MnGa4 (Im-3m), -1% biaxial strain in the (001) plane; r2SCAN; density of states within about 0.4 eV of the Fermi level 0.243 states/eV per atom; highest zone-centre vibration of the computed cell 349.0 cm⁻¹; largest spin moment on one atom 1.914 μB; energy relative to the unstrained cell 1.949 meV/atom; mean in-plane stress, positive in tension -1.855 GPa [measured: MnGa4 (Im-3m): ordered moment = 0.8 μB (for Mn, at 1.5 K, by neutron powder diffraction, on a polycrystal)]
PtSnS4 (P-3m1, #164), pressurized to 1 GPa; r²SCAN+D3(BJ); lattice constant a 3.591 Å; lattice constant c 10.84 Å; density 6.060 g/cm³; mean distance to the nearest neighbour 2.471 Å; shortest distance from Sn to its first shell of neighbours 2.548 Å; longest distance from Sn to its first shell of neighbours 2.548 Å